Simulation summary

Crystal & Space group & Theory & Shear modulus [GPa] & Young's modulus [GPa] & Poisson ratio & Density [g/cm³] & Hydrostatic bulk modulus [GPa] & Universal anisotropy index & lab value \\
\hline
SrYAuS3 & Cmcm & r2SCAN & 17.4 & 47.6 & 0.37 & 5.68 & 59.3 & 15 & - \\
ordered W0.5Mo0.5 & Cmme & r2SCAN & 144 & 372 & 0.29 & 14.7 & 296 & 0.10 & - \\
ordered LaGa0.25Al0.75 & Pmm2 & r2SCAN & 15.9 & 42.5 & 0.34 & 4.99 & 44.2 & 9.6 & - \\
LaMg12 & I4/mmm & r2SCAN & 30.9 & 73.8 & 0.19 & 2.27 & 40.1 & 0.19 & - \\
B2Cr & R-3m & r2SCAN & 251 & 579 & 0.15 & 5.25 & 278 & 0.02 & B2Cr (AlB2 type, P6/mmm): density = 5.16 g/cm³ (X-ray); B2Cr (P6/mmm): shear modulus = 175 GPa (single crystal, 300 K, rectangular parallelepiped resonance), Young's modulus = 540 GPa, Poisson's ratio = 0.206 (single crystal, 300 K, rectangular parallelepiped resonance), bulk modulus = 228 GPa \\
AgMg4Pd3 & R-3m & r2SCAN & 31.5 & 85.0 & 0.35 & 6.69 & 94.3 & 3.3 & - \\
BaMn2P2 & I4/mmm & r2SCAN & 36.2 & 88.9 & 0.23 & 4.82 & 54.6 & 0.35 & - \\
AlF6Pd & P-1 & r2SCAN & 39.6 & 93.4 & 0.18 & 4.47 & 44.6 & 3.5 & - \\